Compound	Symmetry	Case	Theory	Result	observed
HfSiS	No. 129	P = 6 GPa	PBEsol	lattice parameter a 3.458 angstrom; length of lattice vector c 7.819 angstrom; density ρ 8.476 g/cc; mean NN distance 2.546 angstrom; ⟨dNN⟩ (Hf site, 9-fold coordination) 2.670 angstrom	HfSiS (tetragonal PbFCl type, P4/nmm) at ambient pressure: a = 3.52, c = 8 Å
RbLaF4	No. 166	-	LDA	lattice parameter a 4.152 angstrom; length of lattice vector c 21.31 angstrom; density ρ 4.704 g/cc; mean NN distance 2.398 angstrom; shortest Rb nearest-neighbour distance 2.727 angstrom; maximum first-shell bond length around rubidium 3.027 angstrom	-
Sn5GeSi10	No. 3	-1% (100) biaxial strain	r²SCAN	lattice parameter a 5.826 angstrom; lattice constant b 11.50 angstrom; length of lattice vector c 5.756 angstrom; density ρ 4.077 g/cc; mean NN distance 2.451 angstrom; shortest Sn nearest-neighbour distance 2.554 angstrom	-
AsNbO4	Pmn21	-1.2% uniaxial strain along [001]	PBE+D3(BJ)	lattice parameter a 3.936 angstrom; lattice constant b 7.267 angstrom; length of lattice vector c 6.162 angstrom; density ρ 4.368 g/cc; mean NN distance 1.852 angstrom; shortest O nearest-neighbour distance 1.759 angstrom	-